In2SeS (P3m1), P3m1 site ordering, fraction of unlike pairs = 33%
functional: PBE+D3
calculated E_gap: 0.51 eV

inverse spinel Mg2SnO4 (Imma)
functional: DFT (PBE)
electron effective mass: 0.31 mₑ

TaSbO5 (P2/m)
functional: DFT (PBEsol)
electron effective mass: 0.42 mₑ

PtInAl (F-43m)
functional: PET-OMAD-S (machine-learned potential)
bulk elastic modulus: 113 GPa

TiV2NbO8 (Cmmm)
functional: DFT (PBEsol)
density of states within about 0.4 eV of the Fermi energy: 0.449 states/eV per atom
spin polarisation near the Fermi level: 85.00 %
maximum local spin moment: 1.294 Bohr magnetons

ScCr2 (P63/mmc)
functional: SCAN
remark: doubtful: it includes the strain energy of another functional's geometry
E_form: 0.21 eV per atom

GaAlN2 (P3m1), -3.6% biaxial strain parallel to (0001)
functional: DFT (PBE)
electron effective mass: 0.25 mₑ

YSc2N3 (P-3m1), -4.5% biaxial strain parallel to (0001)
functional: MACE-MPA-0 (machine-learned potential)
elastic strain energy: 72.99 meV/atom
average in-plane stress (σxx + σyy)/2 (tensile > 0): -22.12 GPa

TiZr3O8 (I4/mmm), at 4 GPa
functional: PET-MAD-S 1.6+D3(BJ) (machine-learned potential)
atomic volume: 10.3 Å³ per atom

Ca4CI4 (I4/mmm)
functional: PET-MAD-S 1.6+D3(BJ) (machine-learned potential)
C44: 29.61 GPa
polycrystalline Poisson's ratio ν (Hill average): 0.257
vL (polycrystal): 4.006 km/s
vt (polycrystal): 2.291 km/s
Debye temperature derived from elastic moduli: 247.2 K

CuAuClI (Pmm2)
functional: DFT (PBEsol)
atomic volume: 25.4 Å³ per atom

four-layer hexagonal BaRuO3
functional: hybrid DFT (HSE06)
calculated E_gap: 0.00 eV

Ti3PtSi4 (Pm), +1.5% biaxial strain parallel to (001)
functional: DFT (PBEsol)
atomic volume: 14.6 Å³ per atom

rock-salt NaCl
functional: DFT (LDA)
calculated E_gap: 4.59 eV
experimental value: band gap = 8.5 eV

ThCr2Si2-type BaRh2As2
functional: AM05
density of states within about 0.2 eV of the Fermi energy: 0.634 states/eV per atom

ZrAl3 (Pm-3m), constrained to the RhAl3 lattice
functional: MACE-MPA-0 (machine-learned potential)
remark: without LO-TO splitting
highest phonon wavenumber at q = 0 (without LO–TO splitting): 448 cm-1

TiO2 (R-3m)
functional: DFT (PBEsol)
atomic volume: 24.3 Å³ per atom
experimental value: TiO2 (P42/mnm): volume = 10.40 Å³/atom (diffraction)

Fe2PtPd (Pmmm)
functional: DFT (PBEsol)
density of states within about 0.2 eV of the Fermi energy: 0.646 states/eV per atom
average electron speed at the Fermi level: 4.463 10⁵ m/s
spin polarisation near the Fermi level: -46.56 %
maximum local spin moment: 2.941 Bohr magnetons

ScGaN2 (P-3m1)
functional: WC
remark: doubtful: it includes the strain energy of another functional's geometry
E_form: -1.10 eV per atom

HfZrC2 (P4/mmm)
functional: DFT (PBE)
lattice constant a: 3.309 angstrom
c: 4.679 angstrom
D_calc: 9.519 g/cm^3
mean nearest-neighbour distance: 2.339 angstrom

TiCo6Ge6 (P6/mmm)
functional: DFT (PBE)
density of states within about 0.4 eV of the Fermi energy: 0.769 states/eV per atom

Li2SbNbO6 (R-3), uniaxial strain ε = +0.75% along [0001]
functional: DFT (PBEsol)
lattice constant a: 5.138 angstrom
c: 13.83 angstrom
D_calc: 5.113 g/cm^3
mean nearest-neighbour distance: 1.973 angstrom
shortest center-to-vertex distance in the Li coordination polyhedron: 1.970 angstrom
longest Li–neighbour distance in the first coordination sphere: 1.970 angstrom

Cd4SeTe3 (Pmm2)
functional: r2SCAN+rVV10
direction-averaged hole mass mh (harmonic mean): 0.211 mₑ

AlB2As3 (P3m1)
functional: DFT (r2SCAN)
lattice constant a: 3.580 angstrom
c: 8.992 angstrom
D_calc: 4.547 g/cm^3
mean nearest-neighbour distance: 2.132 angstrom

HfSn3S3Se5 (Pm), -0.75% biaxial strain in the (001) plane
functional: PBE+D3(BJ)
elastic strain energy: 1.144 meV/atom
average in-plane stress (σxx + σyy)/2 (tensile > 0): -0.987 GPa

PdNi3 (C2/m)
functional: MEAM (force field)
remark: without LO-TO splitting
highest phonon wavenumber at q = 0 (without LO–TO splitting): 283 cm-1

Ge3Si (C2/m)
functional: DFT (r2SCAN)
atomic volume: 22.1 Å³ per atom

Li3As (P63/mmc)
functional: MS2
calculated minimum direct band gap: 2.376 eV

WMoO6 (Pmm2), uniaxial strain ε = +3% along [100]
functional: DFT (PBEsol)
remark: doubtful: the gap is so narrow that the bands may be crossed or inverted
calculated minimum direct band gap: 0.707 eV

LaC2 (I4/mmm), constrained to the YC2 lattice
functional: AM05+SOC
density of states within about 0.2 eV of the Fermi energy: 0.265 states/eV per atom
average electron speed at the Fermi level: 8.591 10⁵ m/s

GeSi2N4 (R3m)
functional: DFT (LDA)
calculated E_gap: 2.37 eV

La2MoO6 (I-42m)
functional: PBEsol+U
remark: doubtful
direction-averaged hole mass mh (harmonic mean): 2.268 mₑ